First-principles data

compound  symmetry  theory  remark  calculated electronic band gap [eV]  lab value
Li2AgBi  F-43m  DFT-r2SCAN  -  0.0  -
EuAgW2O8  C2/m  DFT-r2SCAN  -  0.2  -
SrCoCl4  I41/a  DFT-HSE06  -  4.8  -
La2BiRhO6  P21/c  DFT-HSE06  -  2.6  -
RaHgF5  Immm  DFT-HSE06  -  0.6  -
SrPt4B  P6/mmm  DFT-r2SCAN  -  0.0  -
RbTlIn2Br4  P2/m  DFT-HSE06  -  2.5  -
YBiHgO4  C2/m  DFT-r2SCAN  -  2.3  -
Dy5Mo2O12  C2  DFT-HSE06  4f levels left out  1.5  -
Cd4TeSe3  P-43m  DFT-HSE06  -  1.4  -
CsAgMnBr4  P21/m  DFT-HSE06  -  3.8  -
RbUSeS  R3m  DFT-HSE06  -  0.7  -
Sr6MgAl2  Immm  DFT-r2SCAN  -  0.0  -
RbKSiSeS2  C2/m  DFT-HSE06  -  3.5  -
KEu(SO4)2·H2O  P21/c  DFT-r2SCAN  -  0.5  -
FeCo2AuN  P4/mmm  DFT-HSE06  -  0.0  -
C7H5KOS  C2/c  r2SCAN+rVV10  -  2.6  -
Y2BiAs  P63/mmc  DFT-HSE06  -  0.0  -
Pt6CuIn  P4/mmm  DFT-r2SCAN  -  0.0  -
CuNb3Se6  P63/mcm  DFT-HSE06  -  0.0  -
CuIrS2  P1  DFT-r2SCAN  -  0.5  -
C17H16O3  P-1  r2SCAN+rVV10  -  2.2  -
Np(PO4)Cl  C2/m  DFT-r2SCAN  -  1.5  -
Ba3SrSb3  P213  r2SCAN+rVV10  -  0.0  -
Tl2CaF4  I4/mmm  DFT-HSE06  -  5.0  -
FrNa5P2  Immm  DFT-HSE06  -  0.5  -
ScNi4Zn8  I4/mmm  DFT-r2SCAN  -  0.0  -
NaPu2Te3  Immm  DFT-HSE06  -  0.0  -
monoclinic CrCl3  -  DFT-HSE06  -  3.9  optical gap 3.1 eV (monoclinic layered, optical transmission)
Mg2Pd4Ag3  C2/m  DFT-r2SCAN  -  0.0  -
AgZn5  Amm2  DFT-r2SCAN  -  0.0  -
Y2SCl4  C2/c  DFT-HSE06  -  4.6  -